Task: estimate the PBEsol result for TiAg$_{3}$ (No. 59).
Answer: calculated band gap 0.0 eV

Task: estimate the PBEsol result for Cu3Au-type TiPt$_{3}$.
Answer: volume 15 Å³ per atom
In experiments on TiPt3 (Pm-3m), the volume is 14.80 Å³/atom (diffraction).

Task: estimate the rev-vdW-DF2 result for a 2D sheet of Sb$_{2}$S$_{2}$Te.
Answer: calculated band gap 1.1 eV

Q: What does r2SCAN+D3(BJ) give for ordered Ta$_{0.5}$Nb$_{0.5}$S$_{2}$ (No. 164) (m/n superlattice, m = 2, n = 2)?
A: The volume is 19 Å³ per atom.

Task: estimate the PET-MAD-S 1.6 (machine-learned potential) result for CsKAgF5 (Pmmm) (1 + 1 superlattice).
Answer: shear modulus (Hill average) 6.33 GPa, Young's modulus (Hill average) 17.36 GPa, highest zone-centre vibration of the computed cell 518.2 cm⁻¹, Poisson's ratio (Hill average) 0.371, longitudinal speed of sound in a polycrystal 2.808 km/s and transverse speed of sound in a polycrystal 1.273 km/s

Task: estimate the PET-OMat-S (machine-learned potential) result for WFe$_{3}$ (No. 63).
Answer: bulk modulus 194 GPa

Task: estimate the HSEsol result for a 2D sheet of tantalum diselenide (parallel-stacked bilayer, Se on top of Ta).
Answer: density of states within about 0.2 eV of the Fermi level 0.473 states/eV per atom

Q: What does HSE06+D3(BJ) give for a 2D sheet of Ta$_{2}$CSeTe?
A: The calculated band gap is 0.0 eV.

Task: estimate the PET-MAD-S 1.6 (machine-learned potential) result for ordered CuIn$_{0.5}$Al$_{0.5}$STe$_{0.5}$Se$_{0.5}$ (No. 1) (m/n superlattice, m = 1, n = 1).
Answer: elastic Debye temperature 266.5 K

Q: What does r2SCAN give for Zr$_{2}$Fe$_{3}$W (No. 166)?
A: The density of states within about 0.4 eV of the Fermi level is 0.695 states/eV per atom, the spin polarisation near the Fermi level is 18.23 % and the largest spin moment on one atom is 2.465 μB.

Q: What does r2SCAN give for LaZrP$_{2}$ (No. 166)?
A: The calculated band gap is 0.0 eV.

Task: estimate the PBEsol result for lautite (CuAsS) (No. 62).
Answer: density of states within about 0.4 eV of the Fermi level 0.108 states/eV per atom